| crystal | space group | case | theory | result | experimental value |
|---|---|---|---|---|---|
| SrHN | Cmcm | - | hybrid DFT (HSE06) | theoretical direct gap E_g,dir 2.361 eV; hole effective mass m_h* harmonically averaged over directions 0.600 m_e | - |
| triclinic Na3LiWO5 | No. 2 | (0 0 1) surface plane, slab thickness = 14.1 Å | GAM | theoretical direct gap E_g,dir 3.446 eV | - |
| Hf2Pt2GaBi | I-42d | - | HSE12 | theoretical direct gap E_g,dir 1.239 eV | - |
| monoclinic CdHg2S3 | No. 9 | (0 1 0) surface plane, slab thickness = 18.6 Å | DFT (r2SCAN) | theoretical direct gap E_g,dir 0.795 eV | - |
| tetragonal Sr2La4Sn3O2 | No. 139 | (1 0 1) surface plane, slab thickness = 9.7 Å | HISS+SOC | theoretical direct gap E_g,dir 0.344 eV | - |
| MgF2 | Pbcn | (010) surface, 8.3 Å film | DFT (r2SCAN) | theoretical direct gap E_g,dir 7.451 eV | bulk MgF2 (P42/mnm): band gap = 12.2 eV |
| LiAgMoO4 | I-4 | (100) surface, 5.0 Å film | hybrid DFT (HSE06) | theoretical direct gap E_g,dir 4.678 eV | - |
| rutile-type silica | - | (0 0 1) surface plane, slab thickness = 9.4 Å | hybrid DFT (HSE06) | theoretical direct gap E_g,dir 4.516 eV | bulk SiO2 (P42/mnm): optical gap = 8.75 eV (single crystal, 290 K, optical absorption threshold) |
| tetragonal Cd5STe4 | No. 119 | (1 0 0) surface plane, slab thickness = 4.5 Å | HLE16 | theoretical direct gap E_g,dir 2.483 eV | - |
| monoclinic Na4GaI5 | No. 12 | (1 0 0) surface plane, slab thickness = 6.6 Å | DFT-PBEsol | theoretical direct gap E_g,dir 2.432 eV | - |
| tetragonal Be2Y2SiO7 | No. 113 | (1 0 0) surface plane, slab thickness = 3.6 Å | hybrid DFT (HSE06) | theoretical direct gap E_g,dir 5.293 eV | - |
| orthorhombic CaO4Cl2 | No. 68 | 2D sheet, number of layers: 1 | rVV10 | theoretical direct gap E_g,dir 2.791 eV | - |